Calculated properties

Compound	Space group	Case	Method	Result	experimental value
Mg<sub>2</sub>CrTl<sub>5</sub>B<sub>2</sub>	P4/mbm, no. 127	-	PBE	largest spin moment on one atom 3.860 μB	-
HfSnVS<sub>6</sub>	P312, no. 149	-	sX-LDA	largest spin moment on one atom 1.995 μB	-
Sr<sub>2</sub>CuN<sub>2</sub>O<sub>8</sub>	C2/m, no. 12	-	LDA	largest spin moment on one atom 0.000 μB	-
L21 TiFe<sub>2</sub>Si	-	keeping the TiFe<sub>2</sub>Ge lattice	SCAN	largest spin moment on one atom 0.000 μB	-
Mg<sub>2</sub>VO<sub>3</sub>	Immm, no. 71	-1% uniaxial strain parallel to [010]	PBEsol	largest spin moment on one atom 2.291 μB; energy relative to the unstrained cell 1.033 meV/atom; uniaxial stress, positive in tension -3.425 GPa	-
H<sub>4</sub>FeO<sub>2</sub>Br<sub>2</sub>	C2/m, no. 12	-	PBEsol+SOC	largest spin moment on one atom 3.499 μB; largest orbital moment on one atom, in size 0.100 μB	-
RbCrTeO<sub>6</sub>	P312, no. 149	-	LDA	largest spin moment on one atom 0.919 μB	-
NaCrSe<sub>2</sub>	R-3m, no. 166	-	HSE06	largest spin moment on one atom 3.138 μB	ordered moment = 2.36 μB (for Cr, powder neutron diffraction)
K<sub>2</sub>BaIrO<sub>4</sub>	I-4m2, no. 119	(001) biaxial strain, ε = +2%	optB88-vdW	largest spin moment on one atom 1.520 μB	-
Mg2Mn2S3Se	Cm	+3% uniaxial strain along [001], other dimensions held	MS2	largest spin moment on one atom 4.369 μB	-
Cr<sub>4</sub>HfSe<sub>8</sub>	P-3m1, no. 164	-	HSE06	largest spin moment on one atom 3.141 μB	-
1T-VTe2	P-3m1	spins alternating (10-10) planes	HSE06+D3(BJ)	largest spin moment on one atom 1.743 μB	-
FeBr<sub>3</sub> (iron(III) bromide)	R-3, no. 148	pressurized to 2 GPa	mBEEF	largest spin moment on one atom 3.886 μB	FeBr3 (R-3) at ambient pressure: ordered moment = 4.9 μB (single crystal, for Fe, 4.8 K, single-crystal neutron diffraction)
IrCo	Pm-3m, no. 221	keeping the IrAl lattice	PBEsol	largest spin moment on one atom 1.739 μB	-
RbMnCl<sub>3</sub> (rubidium manganese trichloride)	P4/mbm, no. 127	↑↑ spin arrangement	LDA	largest spin moment on one atom 4.539 μB	RbMnCl3 (phase not stated): ordered moment = 4.2 μB (for Mn, 4.2 K, from (102) magnetic line, neutron diffraction)
ReTe<sub>2</sub>Cl<sub>12</sub>	P-1, no. 2	-	B1WC	largest spin moment on one atom 2.405 μB	-
EuCuTeF	P4/nmm, no. 129	-	B3PW91	largest spin moment on one atom 6.711 μB	-
USbS	I4/mmm	-	HISS	largest spin moment on one atom 2.167 μB	-
In<sub>2</sub>Ga<sub>2</sub>ZnCuO<sub>8</sub>	Pm, no. 6	+2% uniaxial strain parallel to [010]	r²SCAN	largest spin moment on one atom 0.677 μB; energy relative to the unstrained cell 1.353 meV/atom; uniaxial stress, positive in tension 2.089 GPa	-
Ba2UCrO6	P4/mmm	P4/mmm order with 67% unlike pairs	PBEsol	largest spin moment on one atom 2.677 μB; energy relative to the Fm-3m order 74.78 meV/atom	-
Ca<sub>2</sub>RuPtO<sub>6</sub>	C2/m, no. 12	-	HSE06	largest spin moment on one atom 1.594 μB	-
C<sub>10</sub>H<sub>24</sub>N<sub>2</sub>NiO<sub>6</sub>	C2, no. 5	pressurized to 4 GPa	SCAN	largest spin moment on one atom 1.670 μB	-
MgZnV<sub>2</sub>O<sub>6</sub>	Amm2, no. 38	↑↑ spin arrangement	r²SCAN	largest spin moment on one atom 1.036 μB	-
Ni2GeO4	Fd-3m	+1.5% uniaxial strain along [110]	PBEsol	largest spin moment on one atom 1.542 μB; energy relative to the unstrained cell 1.372 meV/atom; uniaxial stress, positive in tension 3.012 GPa	unstrained Ni2GeO4 (cubic, Fd-3m): ordered moment = 2.2 μB (for Ni, 4.2 K)